When MgLaMn2Al (I-4m2) is calculated with r2SCAN (remark: doubtful: it relaxed to a cell whose proportions differ from the given one's by over 8%), the formation energy is -0.02 eV/atom. When cubic MoCo3 (Pm-3m, No. 221) is calculated with r2SCAN, the formation energy is 0.17 eV/atom. Experiment gives MoCo3 (P63/mmc) a formation enthalpy of -21.2 kJ/mol (298 K, solid-electrolyte emf data). We ran PBEsol on monoclinic Sc4TiVNi6 (C2/m, No. 12) and found that its formation energy is -0.39 eV/atom. When orthorhombic ordered NaBr0.75Cl0.25 (Amm2, No. 38) is calculated with HSE06, the formation energy is -1.73 eV/atom. We ran r²SCAN+D3(BJ)-ATM on Y2CuAgSe4 (Cm) (remark: doubtful: it includes the strain energy of another functional's geometry) and found that its formation energy is -1.41 eV/atom. We ran HSE06 on orthorhombic W2Al2SO7 (Imm2, No. 44) (remark: doubtful: it includes the strain energy of another functional's geometry) and found that its formation energy is -2.04 eV/atom. We ran optB88-vdW on tetragonal CuAg2In (I4/mmm, No. 139) and found that its formation energy is 0.04 eV/atom. We ran WC on MgZrCu4 (F-43m) and found that its formation energy is -0.17 eV/atom.